SrCrO2 (P4/mmm) by PBEsol+SOC => largest local magnetic moment (spin contribution) 3.035 Bohr magnetons, maximum absolute local orbital moment 0.033 Bohr magnetons
Ni9Co2Fe (P4/mmm, #123), at 4 gigapascals by MACE-MPA-0 (machine-learned potential) => elastic stiffness constant C44 149.7 GPa, ν_VRH 0.297, longitudinal wave velocity of the polycrystalline aggregate 6.607 km/s, transverse wave speed cT in a polycrystalline solid 3.553 km/s, θD from the mean sound velocity 533.6 K
bismuth phosphide (R-3m, #166), at 0.5 gigapascals by HSE06 => density of states within about 0.2 eV of the Fermi energy 0.047 states/eV per atom
CaMnF6 (C2/m) by r²SCAN => ΔEf -3.28 eV per atom
tantalum diselenide (Fmm2, #42), +2% biaxial strain parallel to (010) by optB86b-vdW => density of states within about 0.2 eV of the Fermi energy 0.864 states/eV per atom, ⟨vF⟩ 2.531 10⁵ m/s
HgCd2Se3 (Imm2, #44) by GAM => calculated energy band gap 0.00 eV
magnesium metagermanate ilmenite, -0.5% uniaxial deformation along [1-100] by HSE06 => calculated Eg (direct) 6.186 eV, strain energy per atom 0.273 meV/atom, uniaxial normal stress (compression negative) -1.579 GPa; vs experiment: unstrained MgGeO3 (Pbca): optical gap 5.68 eV (polycrystal, 295 K, diffuse reflectance)
C4Br6 (C2/m, #12) by r2SCAN+D3(BJ) => ΔEf 0.25 eV per atom
NiAlMo8Ti2 (P-1, #2), at 9 gigapascals by HSE06 => density of states within about 0.4 eV of the Fermi energy 0.660 states/eV per atom
BTe3O3F15 (P6_3/m, #176), +3% biaxial (0001) strain at constant perpendicular cell length by HSE06+D3 => calculated energy band gap 6.47 eV
Fe2ScY5O2 (Amm2, #38) by PBEsol (remark: doubtful) => cell volume per atom 18.2 Å³ per atom
NiLuLiSi (F-43m, #216) by r²SCAN => unit cell dimension a 6.090 angstrom, ρ 7.902 g cm⁻³, mean NN distance 2.637 angstrom